First-principles data

Y₂MgN in Cmcm by r²SCAN => density ρ 4.21 g/cm3, formation energy ΔEcp relative to the most competing phases 78 meV atom⁻¹, cohesive energy 4.65 eV per atom, DOS(EF) 0.59 per eV per atom
Nb₄WSe₁₀ in R3m by r2SCAN+rVV10 (remark: the magnetic order is undecided) => maximum atomic magnetic moment μ_max 0.53 μ_B, magnetic polarization J 0.12 T, absolute DOS spin polarization at EF 67 %, E(lowest non-FM order) − E(FM) 0.0 meV per magnetic atom
BeZnSi₂As₄ in I4̄2m by HSE => formation energy from the elements -0.3 eV per atom
Ag₂InAlTe₄ in I4̄ by phonons at Γ and the response to a field (r2SCAN+rVV10) => ε_static as supplied to AMSET 10.7, ħω_po 21 meV
TiV₃ in P4/nmm by r²SCAN => atomic volume 15 Å³ per atom
wolframite-type indium niobate, gap: HSE06, wavelength: 589, thickness: 500 by r2SCAN with independent particles and HSE06's gap => variation of the optical absorption onset with polarisation 0.10 eV, α at λ = 589 nm 0.00 per μm, photovoltaic efficiency limit for an absorber thickness of 500 nm 0.0 %, electronic contribution to the relative permittivity at the independent-particle level 4.54, Abbe number (νd) 29.9
BaCu2SnS4 in P3121, temperature: 900, bands: hse06, carriers: holes, doping: 19 by r2SCAN's bands fitted to HSE06's (with spin-orbit coupling) => Eg used (HSE06+SOC) 1.84 eV
ZrO₂ (zirconium dioxide) in P4₂/nmc, (001) surface plane by r²SCAN => surface energy 1.4 J/m^2 [experiment: ZrO2 (tetragonal, P42/nmc): mean surface energy = 0.9 J/m² (nanostructure, surface enthalpy, nanocrystalline samples, area from XRD crystallite size, oxide melt solution calorimetry)]
alpha-titanium monoxide by r²SCAN => B0 207 GPa
PaHfCo2 in I4/mmm by r²SCAN => elastic shear modulus 36 GPa, Young's modulus E 99 GPa
Nb₅Te₄(530) surface in I4/m by r²SCAN => electron work function 4.1 eV
Cu₂TeSe₂ in C2/m by GGA-PBEsol => density ρ 6.97 g/cm3, formation energy ΔEcp relative to the most competing phases 138 meV atom⁻¹, DOS(EF) 0.40 per eV per atom
KPd2O3 in R-3m by HSE => calculated minimum direct band gap 2.10 eV
Be₂TeSe in I4̄2d by an independent-particle absorption spectrum (r2SCAN, shifted to HSE06's gap) => calculated absorption onset relative to the band gap 1.19 eV, Δn(589 nm) 0.003, index of refraction at 589 nm 2.63
PuPb3 in Pm-3m by Meep, on r2SCAN => extinction ratio of the wire grid at 365 nm 26.4 dB, transmittance of the wire-grid polariser at a wavelength of 365 nm 70 %
Tl₄GeS₄ in Cc by r2SCAN+rVV10 => density ρ 6.86 g/cm3, formation energy ΔEcp relative to the most competing phases -27 meV atom⁻¹, cohesive energy 3.34 eV per atom [experiment: Tl4GeS4 (monoclinic): density = 6.84 g/cm³ (X-ray density)]
SiSe₂ (silicon diselenide) in P2₁/c by r2SCAN+D4 => atomic volume 27 Å³ per atom [experiment: SiSe2 (Ibam): volume = 28.25 Å³/atom (diffraction)]
Na₂In₂GeSe₆ in Cc by r2SCAN+rVV10 => atomic volume 28 Å³ per atom [experiment: volume = 28.33 Å³/atom (293 K, diffraction)]
Y₃InN in Pm3̄m by r2SCAN, quasi-harmonic to first order => r2SCAN-calculated average linear thermal expansivity at T = 300 K 8.93 10⁻⁶/K, average linear thermal expansion coefficient from 300 to 1000 K calculated with r2SCAN 9.7 10⁻⁶/K, r2SCAN-calculated mean Grüneisen constant at 300 K 1.40, αV BT (300 K, r²SCAN) 2.41 MPa/K
Sc₃P in Pnma by r2SCAN+rVV10 => net spin moment 0.0 μB/atom
ZrCuSiAs-type LaZnAsO by strained cells' levels (r2SCAN, without spin-orbit coupling) => deformation potential constant for holes 3.7 eV
YHf₂N₃ in I4/mmm by the bands' velocities (r2SCAN, with PBEsol's spin-orbit correction) => plasma frequency (r2SCAN, with any SOC correction) 6.67 eV
Ag2In2SeS3 in C2 by DD-r2SCANH with spin-orbit coupling => lowest direct band-to-band transition energy minus band gap in DD-r2SCANH 0.00 eV
Rh₂TeO₆ in Pnnm by Boltzmann equation in r2SCAN+U => proportion of κ_lat due to intermode phonon tunnelling at 300 K (Boltzmann transport, r²SCAN+U) 1.00 %, κ_lat anisotropy ratio (max/min) at 300 K from BTE calculations using r2SCAN with a Hubbard U correction 1.49, lattice thermal conductivity along the least conductive direction at 300 K (BTE, r2SCAN+U) 27.79 W/(m·K), mean phonon Γ/ω at 300 K (r2SCAN+U BTE) 0.70 %, κl,avg at T = 300 K from r²SCAN+U 34.09 W/(m·K)